A cobalt atom occupying a tin lattice site (Co_Sn) in rutile tin(IV) oxide in P42/mnm, No. 136 (1 in 8) was studied in TM (remark: doubtful: it includes the strain energy of another functional's geometry), where its substitution energy equals 3.60 eV.

A (11-20) thin film of BaPdAgZn (about 9 Å thick, with Mg for the outermost Ag) was studied in PBEsol (remark: doubtful), where its electronic density of states near the Fermi level (within about 0.2 eV) equals 0.504 states/eV per atom.

Within r2SCAN+D3(BJ), a two-dimensional crystal of CuC4N2H4Cl2 in C2/m, No. 12 (2 layers) is found to have a cleaving energy of 0.34 J/m².

Neutral nitrogen at an interstitial site (N_i) in Hf3B2Bi in P63/mmc, No. 194 (36-atom cell, from the pure elements) was studied in HSE06 (remark: doubtful: it includes the strain energy of another functional's geometry), where its E_f equals -0.63 eV.

Within r2SCAN, a (111)-oriented surface of Fe (elemental iron) in Fm-3m, No. 225 (9.8 Å film) (remark: doubtful) is found to have a work function of 4.79 eV. Experiment gives Fe (bcc, Im-3m) a work function of 4.81 eV (single crystal, (111) face, photoemission).

A tin atom occupying a germanium lattice site (Sn_Ge) (next to 6 Ni and 3 Pd) in PdNiGe in P31m, No. 157 (1 in 9) was studied in LDA (remark: doubtful: it includes the strain energy of another functional's geometry), where its substitution energy equals 0.97 eV.

HfTi4N5 in I4/mmm, No. 139 was studied in r2SCAN+SOC, where its electronic density of states near the Fermi level (within about 0.4 eV) equals 0.411 states/eV per atom.

A bromine atom occupying a sulfur lattice site (Br_S) (site 4 of 4) in Ta2WVS8 in P-6m2, No. 187 (1 in 24) was studied in HSE06+D3(BJ) (remark: doubtful: the cell isn't fully relaxed), where its electronic density of states near the Fermi level (within about 0.4 eV) equals 0.241 states/eV per atom, its near-EF spin polarization equals -18.44 %, its total spin moment per cell equals 5.876 μB and its largest single-site spin moment (m_max) equals 1.079 μB.

Within r2SCAN+SOC, a (110)-oriented surface of AuZn2Ga in P4/mmm, No. 123 (4.9 Å film) is found to have a work function of 4.43 eV.

zircon-type samarium chromate(V) was studied in MACE-MPA-0 (machine-learned potential), where its atomic volume equals 14.4 Å3/atom. When it is measured, the volume is 13.92 Å³/atom (diffraction).

An arsenic atom occupying a phosphorus lattice site (As_P) in LaH6P3O12 in P3, No. 143 (1 in 9) was studied in HSE06, where its computed widest DOS gap near the Fermi level EF equals 6.574 eV and its computed electronic gap between occupied and empty levels equals 6.574 eV.

An aluminum atom occupying an indium lattice site (Al_In) in φ-AgIn2 in I4/mcm, No. 140 (1 in 16) was studied in MACE-MPA-0 (machine-learned potential), where its substitution energy equals 0.33 eV.

Within PET-OMat-S (machine-learned potential), V2Fe in P-3m1, No. 164 is found to have a softest optical mode frequency at q = 0 (negative if unstable) of 228.3 1/cm.

Within HSE06, a palladium atom occupying a vanadium lattice site (Pd_V) in zircon lutetium vanadate (1 in 6) is found to have a computed electronic gap between occupied and empty levels of 1.988 eV, a total spin moment per cell of 1 μB and a largest single-site spin moment (m_max) of 0.282 μB.

A neutral antimony vacancy (V_Sb) (next to 3 Cu) in Ba2PtCuSb2 in P-6m2, No. 187 (24-atom cell) was studied in r2SCAN+SOC, where its electronic density of states near the Fermi level (within about 0.4 eV) equals 0.339 states/eV per atom.

Within TM, CaPdAgZn in R3m, No. 160 is found to have an electronic density of states near the Fermi level (within about 0.4 eV) of 0.413 states/eV per atom.

Mo4Se7S in R3m, No. 160 was studied in r2SCAN+rVV10, where its computed E_gap equals 1.05 eV.

Within PBEsol, YScTa2O8 in C2, No. 5 is found to have an atomic volume of 11.5 Å3/atom.

A (10-10) thin film of Hf6AgSb2 (about 13 Å thick (on the ordered crystal's own axes), with Zr for the outermost Hf) was studied in r2SCAN, where its work function equals 3.92 eV.

Within PET-OMat-S+D3(BJ) (machine-learned potential), CsVO3 (cesium vanadium trioxide) in Pbcm, No. 57 is found to have an atomic volume of 19.7 Å3/atom. As measured, it has a volume of 19.11 Å³/atom (diffraction).

Within PET-OMat-S (machine-learned potential), the (101) surface of Hf3Fe2In in P4/mmm (11.7 Å film) is found to have a γ_surf of 1.78 J/m².

A (010)-oriented surface of SrInClBr2 in P21/m, No. 11 (7.1 Å film) was studied in PBEsol, where its γ_surf equals 0.21 J/m².

A nitrogen atom occupying an oxygen lattice site (N_O) (4-fold site) in NaC2O2 in P21/c, No. 14 (12.5% N) was studied in r2SCAN (remark: doubtful), where its computed widest DOS gap near the Fermi level EF equals 1.428 eV.

LiBaBiCl6 in P312, No. 149 was studied in r2SCAN, where its elastic tensor component C44 equals 13.20 GPa, its Poisson's ratio from the Hill-averaged bulk and shear moduli equals 0.343, its vL (polycrystal) equals 3.244 km/s, its isotropic aggregate VS equals 1.587 km/s and its elastic-constant Debye temperature TD equals 170.6 K.